First-principles data

SevenNet-l3i5 (machine-learned potential) gives Na2BrCl (P4/mmm) a cell volume per atom of 25.4 A^3/atom.

PET-OMAD-S (machine-learned potential) gives TiNbAlC (P6̄m2, No. 187) a cell volume per atom of 13.9 A^3/atom.

MACE-MPA-0 (machine-learned potential) gives YAl₂N₃ (Cmc2₁, No. 36) a cell volume per atom of 12.7 A^3/atom.

DFT-PBE gives Al₆AsP₂Sb₃ (Pmm2, No. 25) a cell volume per atom of 26.0 A^3/atom.

GFN1-xTB (tight binding) gives Si4Ge2CSn (Cm) a cell volume per atom of 20.4 A^3/atom.

Measurements on Ag (P63/mmc) find a volume of 18.04 Å³/atom (diffraction). DFT-PBE gives 4H-Ag (P6₃/mmc, No. 194) a cell volume per atom of 17.8 A^3/atom.

SevenNet-0 (machine-learned potential) predicts that In₂GaP₃ (I4̄m2, No. 119) has a cell volume per atom of 24.4 A^3/atom.

In the lab, TaC (Fm-3m) shows a volume of 11.04 Å³/atom (diffraction). DFT-PBEsol predicts that zinc-blende TaC has a cell volume per atom of 13.8 A^3/atom.

Experimentally, Li3SbO4 (P2/c) has a volume of 9.49 Å³/atom (293 K, diffraction). DFT-PBEsol gives Li3SbO4 (I4/mmm) a cell volume per atom of 9.2 A^3/atom.

Experimentally, MoCl3 (C2/m) has a volume of 22.22 Å³/atom (diffraction). rev-vdW-DF2 gives α-MoCl3 (C2/m) a cell volume per atom of 22.1 A^3/atom.

MACE-MPA-0 (machine-learned potential) predicts that Co₆NiPtSi₈ (R3, No. 146) has a cell volume per atom of 11.3 A^3/atom.

GFN1-xTB (tight binding) gives Al6P5As (Pmm2) a cell volume per atom of 21.4 A^3/atom.

SevenNet-l3i5 (machine-learned potential) gives ScYO₃ (R3c, No. 161) a cell volume per atom of 13.2 A^3/atom.

PBE+D3(BJ) predicts that zinc-blende AlP (F-43m) has a cell volume per atom of 20.3 A^3/atom.

Experimentally, MnZn (Pm-3m) has a volume of 14.47 Å³/atom (diffraction). DFT-PBEsol predicts that MnZn (Pm-3m) has a cell volume per atom of 12.7 A^3/atom.

PET-OMat-S+D3(BJ) (machine-learned potential) gives In₄AsPSb₂ (Pm, No. 6) a cell volume per atom of 30.8 A^3/atom.